First-principles data

| Formula | Space group | Case | Theory | Remark | Result | lab value |
|---|---|---|---|---|---|---|
| rhombohedral Au<sub>5</sub>Sb | R32 | Ge-on-Sb substitution, 1 in 4 | SCAN | doubtful: it includes the strain energy of another functional's geometry | ΔE<sub>sub</sub> 0.0 eV | - |
| tetragonal SnF<sub>2</sub> | P4<sub>1</sub>2<sub>1</sub>2 | - | r2SCAN+rVV10 | - | volume per atom 17 Å³ per atom | SnF2 (P212121): volume = 18.11 Å³/atom (diffraction) |
| GaP | - | (110) face, 11.7 Å film | PET-OMAD-S+D3(BJ) (machine-learned potential) | - | specific surface energy 1.2 J m-2 | surface energy = 1.5 J/m² (single crystal, (110) face, indentation bend fracture) |
| orthorhombic GeSe | - | 2D sheet, 2 layers | rev-vdW-DF2 | - | energy of cleavage 0.5 J m-2 | - |
| rhombohedral GaAlSbAs | R3m | neutral antisite Al on the Ga sublattice, 28-atom cell, from the pure elements | DFT (r2SCAN) | - | defect formation enthalpy ΔH<sub>f</sub> -0.1 eV | - |
| Ga3Al2Sb5 | I-4m2 | (100) surface, 8.8 Å film | PBE+D3(BJ) | - | CBM depth below vacuum 3.9 eV | - |
| triclinic InGaAu<sub>2</sub>S<sub>6</sub> | P1 | - | HSE06@PBE | - | computed VBM–CBM gap 2.1 eV | - |
| orthorhombic ScAl<sub>3</sub>N<sub>4</sub> | Pmm2 | neutral Sc vacancy, 32-atom cell | DFT (PBE) | - | average outward displacement of the defect's nearest neighbors 0.152 Å; maximum atomic displacement in the host lattice 0.198 Å | - |
| CoCu2 | P-3m1 | - | DFT (PBEsol) | - | cell length a 2.482 Å; cell length c 6.224 Å; mass density 9.301 g cm⁻³; mean nearest-neighbor separation 2.482 Å; shortest interatomic distance 2.482 Å | - |
| wurtzite AlAs | P63mc | - | DFT (r2SCAN) | - | cell length a 4.005 Å; cell length c 6.587 Å | - |
| 2H-SiC | P63mc | Ga substituting for Si, 5.56% Ga | DFT (LDA) | doubtful | total magnetic moment per cell 0.000 μB; largest on-site spin moment 0.000 μB | - |
| TiSTe | P3m1 | sheet, 1 layer | DFT (LDA) | - | work function 5.3 eV | - |
| monoclinic InSb<sub>3</sub>S<sub>6</sub> | Cm | neutral S vacancy (site 1 of 6), 30-atom cell, from the pure elements | r2SCAN+D4 | doubtful: it includes the strain energy of another functional's geometry | defect formation enthalpy ΔH<sub>f</sub> 1.4 eV | - |
| trigonal Ag<sub>2</sub>F | P-3m1 | (10-10) face, 7.5 Å film | DFT (PBE) | - | DOS near E<sub>F</sub> (about ±0.2 eV) 0.149 states/eV per atom | - |
| α-cristobalite SiO2 | P43212 | (001) surface, 5.3 Å film | DFT (PBE) | - | computed lowest direct band-gap energy E<sub>dir</sub> 3.356 eV | bulk SiO2 (P42/mnm): optical gap = 8.75 eV (single crystal, 290 K, optical absorption threshold) |
| monoclinic CrAlB<sub>3</sub> | Cm | - | PET-OMat-S (machine-learned potential) | - | formation enthalpy -0.1 eV/atom | - |
| orthorhombic RuNi<sub>2</sub>Al<sub>3</sub> | Cmmm | (100) face, 8.1 Å film | DFT (r2SCAN) | - | mean nearest-neighbor separation 2.465 Å; z<sub>max</sub> − z<sub>min</sub> of the slab's atomic positions 6.255 Å; shortest interatomic distance 2.421 Å | - |
| orthorhombic TaNb<sub>2</sub>CN<sub>2</sub> | Imm2 | (010) face, 6.6 Å film | DFT (r2SCAN) | - | DOS near E<sub>F</sub> (about ±0.2 eV) 0.488 states/eV per atom | - |
| AlTaN2O | Cc | (010) surface, 9.2 Å film | DFT (r2SCAN) | - | IP 5.2 eV | - |
| tetragonal Y<sub>4</sub>O<sub>4</sub>BrCl<sub>3</sub> | I4mm | - | DFT (PBEsol) | doubtful: it includes the strain energy of another functional's geometry | formation enthalpy -3.1 eV/atom | - |
| rhombohedral NaLiNb<sub>2</sub>O<sub>6</sub> | R3 | neutral antisite Na on the Li sublattice, 40-atom cell, from the pure elements | DFT (r2SCAN) | - | defect formation enthalpy ΔH<sub>f</sub> 0.3 eV | - |
| hexagonal MnSe | P6<sub>3</sub>/mmc | (10-10) face, 9.8 Å film | DFT (PBE) | not the ground state; doubtful: it includes the strain energy of another functional's geometry | specific surface energy 0.4 J m-2 | - |
| BiTaSe<sub>4</sub> | - | 2D sheet | WC | - | DOS near E<sub>F</sub> (about ±0.4 eV) 0.303 states/eV per atom | - |
| orthorhombic TiNiSi<sub>2</sub> | Pmn2<sub>1</sub> | (100) face, 5.7 Å film | RPBE | - | DOS near E<sub>F</sub> (about ±0.2 eV) 0.715 states/eV per atom | - |